Simulation summary

| crystal | symmetry | system | method | result | lab value |
|---|---|---|---|---|---|
| ZnO (zinc oxide) | - | +0.75% (0001) biaxial strain | PBE0@PBE | calculated band gap 3.33 eV | unstrained ZnO (hexagonal, P63mc): band gap 3.3 eV |
| W2Ge3 | I4/mmm | - | r2SCAN | density of states within about 0.2 eV of the Fermi level 0.485 states/eV per atom; Drude plasma energy (mean over directions) 4.889 eV; Drude plasma energy (in the basal plane) 4.896 eV; Drude plasma energy (along c) 4.875 eV; resistivity times mean free path, ρλ (mean over directions) 13.24 10⁻¹⁶ Ω m²; resistivity times mean free path, ρλ (in the basal plane) 12.17 10⁻¹⁶ Ω m² | - |
| wurtzite BP | P63mc | at 8 GPa | GFN1-xTB (tight binding) | volume 11.5 Å³ per atom | BP (F-43m) at ambient pressure: volume 11.77 Å³/atom (diffraction) |
| B1 barium telluride | - | under biaxial strain of +2% in the (001) plane, other dimensions fixed | WC | hole mass (harmonic mean over directions) 0.358 m_e | - |